First-principles data

tristrontium aluminate in #15 by HSE06 hybrid DFT -> static relative permittivity 12
MgSn(BO3)2 in R-3 by r2SCANh -> static relative permittivity 8
Mg3NiO4 in #221 by r2SCAN, with HSE06's ε∞ -> static relative permittivity 10
ferroelectric lithium niobate by r2SCANh -> static relative permittivity 33; vs expt.: static permittivity 28 (single crystal, 298 K, component along modulating field)
CaNbO4 in #2 by HSE06 hybrid DFT -> static relative permittivity 11
Ba2SrMoO6 in #14 by r2SCANh -> static relative permittivity 28
MnGa2Se4 in I-4 by r2SCAN, with HSE06's ε∞ -> static relative permittivity 9
alpha-zirconium tungstate by r2SCANh -> static relative permittivity 11
Rb2BaO2 in #60 by PBE0 -> static relative permittivity 12
Fe5(PO4)4 in P-1 by r2SCAN+U, with PBEsol+U's ε∞ -> static relative permittivity 9
sarcopside Fe3(PO4)2 in P21/c by r2SCAN+U, with HSE06's ε∞ -> static relative permittivity 7
tetragonal Ba2YCu3O6 in P4/mmm by r2SCAN+U, with HSE06's ε∞ -> static relative permittivity 15; vs expt.: static permittivity 20 (approximate value)
Th2N2S in #164 by r2SCANh -> static relative permittivity 21
AgV2O6 in P-1 by r2SCAN, with HSE06's ε∞ -> static relative permittivity 20
CdZn2Te3 in #9 by r2SCAN meta-GGA -> static relative permittivity 11
Li2CdTiO4 in I-42m by r2SCANh -> static relative permittivity 8
Cd3Al2Ge3O12 in Ia-3d by r2SCAN meta-GGA -> static relative permittivity 11
KMgBO3 in #198 by r2SCANh -> static relative permittivity 6
Ca2GeO4 in Pnma by r2SCANh -> static relative permittivity 8
CdAlAsSe in #160 by r2SCAN meta-GGA -> static relative permittivity 10
zirconium silicate in #141 by PBE0 -> static relative permittivity 12; vs expt.: static permittivity 12 (zircon, ceramic, approximate value)
RbLaO2 in #166 by r2SCANh -> static relative permittivity 18
cesium pentatitanate in #12 by r2SCANh -> static relative permittivity 16
Ca4Nb2O9 in #14 by HSE06 hybrid DFT -> static relative permittivity 37; vs expt.: Ca4Nb2O9 (phase not stated): static permittivity 28 (ceramic, microwave frequency)
B-type scandia in #12 by r2SCAN meta-GGA -> static relative permittivity 23; vs expt.: Sc2O3 (Ia-3): static permittivity 14
chalcopyrite magnesium silicon arsenide by r2SCANh -> static relative permittivity 10
strontium pyroborate in #14 by r2SCANh -> static relative permittivity 7
BeHgSi2P4 in #82 by r2SCANh -> static relative permittivity 12
LuInO3 in P63cm by r2SCANh -> static relative permittivity 13
Ga2SiTe in I-42d by HSE06 hybrid DFT -> static relative permittivity 14
ordered In0.75Al0.25Sb in #215 by r2SCAN+rVV10 -> static relative permittivity 15
SrFeTeO6 in #5 by r2SCAN, with PBEsol+U's ε∞ -> static relative permittivity 16